Calculated properties

* rhombohedral Ni1 Pt1 [R3̄m]: PBE lattice constant a 2.716 Å, lattice constant c 12.74 Å, mass density 15.53 g/cm^3, average nearest-neighbor distance 2.640 Å
* trigonal lithium hexafluoromanganate(IV) [P3̄m1], (0001) biaxial strain, ε = -2%: PBEsol lattice constant a 8.326 Å, lattice constant c 4.437 Å, mass density 3.418 g/cm^3, average nearest-neighbor distance 1.845 Å, minimum first-shell distance around Li 1.954 Å, largest Li–ligand distance in the first coordination shell 2.052 Å; vs experimental value: unstrained Li2MnF6 (P-3m1): a = 8.42, c = 4.59 Å (diffraction)
* SmNi4B4 [P42/n]: PBE lattice constant a 7.161 Å, lattice constant c 3.753 Å
* rhombohedral Cd5 S1 Se7 Zn3 [R3m]: PBEsol lattice constant a 4.152 Å, lattice constant c 82.16 Å, mass density 5.455 g/cm^3, average nearest-neighbor distance 2.521 Å